Calculated properties

According to optB86b-vdW, SnGeTeSe (space group Pmc21) has a magnetization M of 0.00 μB/atom. According to r2SCAN, Ta5Sb4 (space group I4/m) has a magnetization M of 0.00 μB/atom. According to r2SCAN+rVV10, HgZn36Mn2PtTe40 (space group Pm) (remark: the magnetic order is undecided) has a magnetization M of 0.11 μB/atom. At the r2SCAN level, Cr2GeB2 (space group P-4m2) shows a magnetization M of 0.00 μB/atom. According to r2SCAN+rVV10, ZrSi2 (space group P6222) has a magnetization M of 0.00 μB/atom. According to rev-vdW-DF2, As2Te2S (space group R-3m) has a magnetization M of 0.00 μB/atom. According to r2SCAN, Hf3TaC3N (space group Pm-3m) has a magnetization M of 0.00 μB/atom. At the r2SCAN+rVV10 level, CsRbSiTe3 (space group P-1) shows a magnetization M of 0.00 μB/atom. According to PBEsol, CrSi (space group P4/nmm) has a magnetization M of 0.00 μB/atom. According to r2SCAN+U, TlLuCoTeO7 (space group Imma) has a magnetization M of 0.00 μB/atom. According to r2SCAN+rVV10, Y4ScN4F2 (space group P-3m1) has a magnetization M of 0.00 μB/atom. According to r2SCAN, Li2Hf3N4 (space group Immm) has a magnetization M of 0.00 μB/atom. At the r2SCAN+rVV10 level, GeSi7 (space group P63mc) shows a magnetization M of 0.00 μB/atom. According to r2SCAN, LiSn4Se8 (space group R-3m) has a magnetization M of 0.00 μB/atom. At the r2SCAN level, KBaTiTaO6 (space group R3m) shows a magnetization M of 0.00 μB/atom. According to r2SCAN, Ti2AuC (space group P-3m1) has a magnetization M of 0.00 μB/atom. According to r2SCAN, Co3Ru (space group P-6m2) has a magnetization M of 0.00 μB/atom. According to r2SCAN, Y9Rh4Pd23 (space group P4/mmm) has a magnetization M of 0.00 μB/atom. At the r2SCAN level, Ta36InSi17C18 (space group R3m) shows a magnetization M of 0.00 μB/atom. At the r2SCAN level, La3AcSi4O13 (space group P-1) shows a magnetization M of 0.00 μB/atom. According to r2SCAN+rVV10, SrBi2O2F4 (space group I4/mmm) has a magnetization M of 0.00 μB/atom. According to r2SCANh, Zn16ReP7N24 (space group P1) (remark: the magnetic order is undecided) has a magnetization M of 0.04 μB/atom. According to PBEsol, ReCoB4 (space group Pmma) has a magnetization M of 0.00 μB/atom. At the r2SCAN level, InAlO3 (space group Pna21) shows a magnetization M of 0.00 μB/atom. According to r2SCAN+U, perovskite SrFeO3 has a magnetization M of 0.80 μB/atom. Measurements on it find a saturation moment per atom of 0.7 μB (in a saturating field, 4 K, pulsed-field magnetization along [111]). At the r2SCAN level, NiSn (space group P63/mmc) shows a magnetization M of 0.00 μB/atom. According to HSE06, Ba16Sr7PtU8O48 (space group I4/mmm) has a magnetization M of 0.00 μB/atom. According to r2SCAN+rVV10, Tl2CS3 (space group Cmcm) has a magnetization M of 0.00 μB/atom. According to r2SCAN, W2Ni15AlSb2 (space group R-3m) has a magnetization M of 0.00 μB/atom. According to r2SCAN, Sc7Pd40Sn8Si (space group I4/mmm) has a magnetization M of 0.00 μB/atom. According to r2SCAN, Pd2Pt3 (space group R-3m) (remark: the magnetic order is undecided) has a magnetization M of 0.27 μB/atom. According to r2SCAN, Sc6Ni12IrPt3Si7 (space group R3m) has a magnetization M of 0.00 μB/atom.